formula & symmetry & case & method & remark & result & expt. \\
\hline
PbZr$_2$C MAX phase(11-20) surface & - & 8.4 Å film & DFT (PBEsol) & - & work function φ 3.53 eV & - \\
Al$_7$AuSr$_2$ & P4mm & neutral Au self-interstitial, 40-atom cell, from the pure elements & DFT (PBEsol) & - & formation enthalpy 1.06 eV & - \\
sanguite (CuKCl$_3$) & - & - & OFR2 & not the ground state & magnetization M 0.20 μB per atom & - \\
Au$_3$PdMn$_2$ & Cmmm & neutral Au vacancy defect (next to 4 Au, 6 Mn and 2 Pd), 36-atom cell & DFT (r2SCAN) & - & DOS within ~0.4 eV of E$_F$ 0.379 states/eV per atom; net spin magnetisation per cell 0.000 μ_B; max. atomic spin moment m$_s$ 4.396 μ_B & - \\
cubic Hf$_3$N$_4$ & I-43d & N-site Cl, 1 in 16 & hybrid DFT (HSE06) & - & calculated maximum gap around the Fermi energy 2.000 eV; calculated energy gap between occupied and unoccupied states 0.000 eV & undoped Hf3N4 (I-43d): band gap 1.8 eV (at an unstated temperature, by x-ray absorption and emission) \\
Cu$_2$PdLa$_5$ & Fmmm & neutral La on the Cu site, 32-atom cell, from the pure elements & hybrid DFT (HSE06) & doubtful: it includes the strain energy of another functional's geometry & formation enthalpy 0.82 eV & - \\
Hf$_4$S$_5$Te$_3$ & Pm & neutral Hf self-interstitial, 24-atom cell, from the pure elements & rVV10 & - & formation enthalpy -0.35 eV & - \\
Ni$_7$PdGe$_2$Si$_6$ & Pm & neutral Ge self-interstitial, 32-atom cell & DFT (r2SCAN) & - & largest displacement magnitude among host-lattice atoms 2.144 Å & - \\
CuCdAlS3 & Cm & (010) surface, 7.6 Å film & PET-OMAD-S (machine-learned potential) & - & surface energy σ 0.47 J/m2 & - \\
Ti$_2$ScBa$_3$O$_9$ & P-3m1 & - & DFT-LDA & doubtful & formation enthalpy -3.47 eV/atom & - \\
perovskite OsNaO$_3$ & - & - & TASK & - & DOS within ~0.4 eV of E$_F$ 0.585 states/eV per atom & - \\
WV$_9$(010) surface & P2$_1$/m & 4.2 Å film & WC & - & DOS within ~0.2 eV of E$_F$ 1.683 states/eV per atom & - \\
Rh$_4$Ir$_5$(010) surface & Immm & 8.1 Å film & N12 & - & work function φ 4.48 eV & - \\
CaH4SeO6 & C2/c & S substituting for O (next to 2 H and 1 Se), 1 in 12 & DFT (PBEsol) & - & strong-absorption onset (α = 10 μm⁻¹) 4.497 eV; power reflection coefficient at 589 nm 9.583 %; n at 589 nm 1.897; extinction coefficient k at 589 nm 0.000; n at 193 nm 1.964; extinction coefficient k at 193 nm 0.530 & - \\
Ti$_4$La$_3$CaO$_{12}$ & Pm & - & hybrid DFT (HSE06) & - & DOS within ~0.4 eV of E$_F$ 0.307 states/eV per atom & - \\
Mo$_4$TeSe$_2$S$_5$ & - & 2D sheet & GW (G0W0@PBE) & - & calculated electronic band gap 2.37 eV & - \\
La3PdGe3 & Imm2 & (100) surface, 10.6 Å film & PET-OMat-S (machine-learned potential) & - & surface energy σ 0.86 J/m2 & - \\
Pt8PdCu2 & C2/m & - & vdW-DF-cx & - & DOS within ~0.4 eV of E$_F$ 1.184 states/eV per atom & - \\
AlCuCe & P-62m & - & PET-OMat-S (machine-learned potential) & - & mean atomic volume 19.9 Å3/atom & - \\
Mg2Ge3O8 & P63mc & Cu substituting for Mg (4-fold site), 1 in 4 & B1WC & - & calculated maximum gap around the Fermi energy 2.337 eV; calculated energy gap between occupied and unoccupied states 0.000 eV; net spin magnetisation per cell 1 μ_B; max. atomic spin moment m$_s$ 0.623 μ_B & - \\
Li2PtBr6 & P-31m & sheet, 1 layer & HSE12s & - & VBM depth below vacuum 8.06 eV & - \\
Tl$_3$BS$_3$ & P2$_1$/m & S-site Br (site 2 of 2), 1 in 12 & rVV10 & doubtful & energy of substitution 0.54 eV & - \\
In3Bi3Te5Se & Cm & - & DFT (r2SCAN) & - & directional harmonic mean hole mass ⟨1/m$_h$*⟩⁻¹ 0.279 mₑ; isotropic shear modulus μ (Hill approximation) 10.71 GPa; polycrystalline Young's modulus (Hill) 27.46 GPa; highest Γ-point phonon frequency of the simulation cell 133.7 cm^-1; mixing energy relative to InBiTe$_2$ and InBiSe$_2$ in the R3m structure 9.168 meV per atom; Poisson's ratio (Hill) 0.281 & - \\
Sn$_5$Ge$_4$Si$_3$ & P3m1 & Si-site Mn (next to 3 Ge and 1 Sn), 1 in 9 & DFT (PBEsol) & doubtful & energy of substitution 1.32 eV & - \\